PBEsol gives Ba2AgAuIn (space group Imm2) a V/N of 29.8 Å³ per atom.

MACE-MPA-0 (machine-learned potential) gives W3Mo4 (space group Fmm2) (uniaxial strain ∥ [001]: +0.8%) a V/N of 15.9 Å³ per atom.

In experiments on PdF2 (P42/mnm), the volume is 13.64 Å³/atom (diffraction). SevenNet-0 (machine-learned potential) predicts that tetragonal PdF2 has a V/N of 14.3 Å³ per atom.

LDA predicts that BiAsS3 (space group R3m) has a V/N of 21.7 Å³ per atom.